First-principles data

CN (space group Pnnm, no. 58), +1% uniaxial strain along [010] by r²SCAN (remark: without LO-TO splitting) => highest-frequency Γ mode without LO–TO splitting 1345 cm^-1 [lab value: unstrained CN (Pbca): highest zone-centre phonon 2340 cm⁻¹ (20 K, Raman spectroscopy)]
Ag2CuAsTe4 (space group I-4, no. 82), -1% biaxial strain in the (110) plane by HISS (remark: doubtful) => calculated direct gap Eg,dir 0.571 eV
Rb2MgGeTe4 (space group I-42m, no. 121), +0.8% biaxial strain in the (100) plane by GGA-PBEsol => mean atomic volume 34.3 A^3/atom
NaAlSe2 (space group I4/mcm, no. 140) by GGA-PBEsol => calculated direct gap Eg,dir 2.549 eV
CaAgBi (space group P6_3mc, no. 186) by GGA-PBEsol => softest optical mode frequency at q = 0 (negative if unstable) 57.42 cm^-1
Ce2N2Se (space group P-3m1, no. 164), -3% biaxial strain in the (0001) plane by DD-r2SCANH => calculated direct gap Eg,dir 1.783 eV
alpha-quartz SiO2 (space group P3221), -1% biaxial strain in the (0001) plane by PET-OMAD-S (machine-learned potential) => mean atomic volume 12.7 A^3/atom [lab value: unstrained SiO2 (P3121): volume 12.62 Å³/atom (diffraction)]
ScGa2AlN4 (space group Cmmm, no. 65) by r²SCAN => softest optical mode frequency at q = 0 (negative if unstable) 122.0 cm^-1
TiNbO4 (space group Cmmm, no. 65) by AM05 => DOS near EF (about ±0.4 eV) 0.523 states/eV per atom
φ-AgIn2 (space group I4/mcm), -3% biaxial strain in the (001) plane by HSE => mean atomic volume 22.2 A^3/atom [lab value: unstrained AgIn2 (I4/mcm): volume 22.17 Å³/atom (diffraction)]
Cu2SiSe3 (space group Cc, no. 9) by GGA-PBEsol (remark: without LO-TO splitting) => highest-frequency Γ mode without LO–TO splitting 418 cm^-1
MgHfPtZn (space group F-43m, no. 216) by HSE => ΔEf -0.70 eV per atom
Ba2Ag6SnPb (space group Amm2, no. 38) by SevenNet-0 (machine-learned potential) => mean atomic volume 27.3 A^3/atom
Lu2AsPO8 (space group I-4m2) by GGA-PBEsol => ΔEf -2.75 eV per atom
Ba2ZnNAs (space group P2_1/m, no. 11) by PBEsol+D3(BJ) (remark: doubtful) => me* 0.69 mₑ
GaAlAs2 (space group Cm, no. 8) by HISS => calculated direct gap Eg,dir 2.082 eV
PbSnSSe (space group C2/m, no. 12) by SevenNet-0 (machine-learned potential) => mean atomic volume 27.5 A^3/atom
Ga6As5Sb (space group Pmm2, no. 25) by optB88-vdW (remark: doubtful: it includes the strain energy of another functional's geometry) => ΔEf -0.28 eV per atom
MgCd3S2Se2 (space group R3m), at 4.5 GPa by HISS => calculated direct gap Eg,dir 2.339 eV
HfNbBN (space group R3m, no. 160) by r²SCAN => ΔEf -1.11 eV per atom
W3Zn2CdAl6 (space group Fmmm) by GGA-PBEsol => softest optical mode frequency at q = 0 (negative if unstable) 69.66 cm^-1
BaNi2Ti2O7 (space group I4/mmm, no. 139) by HISS (remark: not the ground state) => largest local spin magnetic moment μ_spin 1.756 μB
InGeTe3 (space group P-31m, no. 162) by HSE06+D3(BJ) => calculated Eg 0.68 eV
Zr2MgIn (space group I4/mmm, no. 139) by GGA-PBEsol => calculated Eg 0.00 eV
EuMn2Sb2 (space group P-3m1, no. 164) by HSE (remark: not the ground state) => calculated Eg 0.00 eV
B2 RuAl (space group Pm-3m), -3.6% uniaxial strain along [001], other dimensions held by rev-vdW-DF2 => in-plane ρλ product 5.667 10⁻¹⁶ Ω m², out-of-plane (c-axis) ρλ product 5.080 10⁻¹⁶ Ω m², strain energy per atom 19.61 meV per atom, uniaxial stress σ (positive in tension) -13.62 GPa
Mg2HgZn2Te5 (space group R3m), +4.5% shear strain between [0001] and [11-20] by HSE => softest optical mode frequency at q = 0 (negative if unstable) 18.31 cm^-1
NaLiCa2AsP (space group Pm) by HSE => calculated Eg 2.37 eV
CsNa2As (space group R3m, no. 160) by GGA-PBEsol => mean atomic volume 36.2 A^3/atom
Pr2Ti2O5S2 (space group I4/mmm, no. 139) by GGA-PBEsol => softest optical mode frequency at q = 0 (negative if unstable) 59.70 cm^-1
La3ZnIn2 (space group P4/mmm), +2.25% biaxial strain in the (001) plane, other dimensions held by PET-MAD-S 1.6 (machine-learned potential) (remark: without LO-TO splitting) => highest-frequency Γ mode without LO–TO splitting 107 cm^-1
SrPdCl4 (space group I4/mcm, no. 140) by PET-OMat-S+D3(BJ) (machine-learned potential) => bulk modulus K 39 GPa